Simulation summary

Within r²SCAN+rVV10, SnVO3F (P21) (remark: the magnetic order is undecided) is found to have a net magnetic moment of 0.33 μB/atom. Within r2SCAN meta-GGA, a (110)-oriented surface of orthorhombic silicon disulfide (Ibam, No. 72) is found to have a surface energy of 0.03 J/m2. Within DFT (PBEsol), the (011) surface of Ca3CuNi2N3 (Cccm) is found to have a surface energy of 1.43 J/m2. ZrTiCr₂SnGe (Pmc2₁, No. 26) (double counting: fixed, bands: pbesol, kelvin: 600) was studied in PBEsol+DMFT at 600 K with a fixed double counting, paramagnetic, where its paramagnet's gap by DMFT equals 0.0 eV, its lasting local moment by DMFT equals 3.19 μB and its instantaneous local moment by DMFT equals 3.54 μB. Within r2SCAN meta-GGA, the (001) surface of LiTh3SbO5 (P4/nmm) is found to have an ionization energy of 2.08 eV. ThMn₂Ge₂ (I4/mmm, No. 139) was studied in r2SCAN meta-GGA, where its bulk modulus equals 98 GPa. Within r²SCAN+rVV10, Fr₃NaPt₂BiSb₃ (Pm, No. 6) is found to have a density of 7.16 g/cm³ and an energy above competing phases of 55 meV/atom. Within r2SCAN meta-GGA, Fe₃Ru₃Ag (Cm, No. 8) (remark: the magnetic order is undecided) is found to have a largest atomic moment of 2.99 μB, a magnetisation of 1.02 T, a size of the spin polarisation at Fermi level of 30 % and a lead of parallel spins over the best other order of 0.0 meV per magnetic atom. MnCo₂As (I-4, No. 82) was studied in r2SCAN meta-GGA, where its volume equals 12.8 Å³/atom. Within r2SCAN meta-GGA, SrCr3Ga5 (Amm2) is found to have a net magnetic moment of 0.00 μB/atom. Sc₂Ta₃Ir₅ (P2₁/m, No. 11) was studied in PET-MAD, harmonic, on a structure that the potential relaxed and DFT didn't, where its lowest optical phonon at Γ (negative if imaginary) by a learned potential equals 12 cm⁻¹, its highest phonon at Γ without the LO shift by a learned potential equals 309 cm⁻¹, its lowest phonon among the waves that double the cell (negative if imaginary) by a learned potential equals 5 cm⁻¹, its most imaginary phonon (negative, or 0 if there is none) by a learned potential equals 0 cm⁻¹, its top of the phonon spectrum by a learned potential equals 349 cm⁻¹ and its mean phonon frequency by a learned potential equals 145 cm⁻¹. Within HSE06 hybrid DFT, CsMn₈GaGeSe₄ (P4/mmm, No. 123) is found to have a theoretical least direct gap of 1.09 eV. Within r2SCAN meta-GGA, RbSrSnNbO₆ (F-43m, No. 216) is found to have a volume of 13.3 Å³/atom. GdBi₃O₆ (Pnna, No. 52) was studied in r²SCAN+rVV10, where its volume equals 16.7 Å³/atom. Within r²SCAN+rVV10, Sc7Zr3S12 (P-3) is found to have a volume of 19.3 Å³/atom. TbInZrS₅ (C2/m, No. 12) was studied in r²SCAN+rVV10, where its density equals 4.91 g/cm³ and its energy above competing phases equals 79 meV/atom. MnFe₄N₅ (I-4, No. 82) (double counting: fixed, bands: r2scan, kelvin: 600) was studied in r²SCAN+DMFT at 600 K with a fixed double counting, where its magnetic ions' share of the states at the poorer edge of the gap by DMFT, taken as 0 if there is no gap or a wide band sets it equals 0.00 %. WO₃(N₂O₄) (P-42₁m, No. 113) was studied in r²SCAN+rVV10, where its formation energy equals -1.00 eV/atom. Within r2SCAN meta-GGA, a (001)-oriented surface of Sr₃Ca₃Ti₂Ge₄O₁₈ (P1, No. 1) is found to have a surface energy of 1.22 J/m2. As measured, BiInO3 (Pna21) has a volume of 13.99 Å³/atom (diffraction). bismuth indate (Pna2₁, No. 33) was studied in r2SCAN meta-GGA, where its volume equals 14.2 Å³/atom. Within GW (G₀W₀@r²SCAN), Li₅In₂VS₈ (P-42m, No. 111) is found to have a theoretical band gap of 3.21 eV. W7Si3 (P4/nmm) was studied in r2SCAN meta-GGA, where its density equals 15.42 g/cm³, its energy above competing phases equals 2 meV/atom, its cohesive energy equals 7.12 eV/atom and its states at Fermi level equals 0.27 per eV per atom. FeScGaAlN₄ (P3m1, No. 156) was studied in r2SCAN meta-GGA, where its theoretical band gap equals 0.08 eV. Within r²SCAN+U, CdFeInO₄ (Imma, No. 74) is found to have a theoretical band gap of 1.83 eV.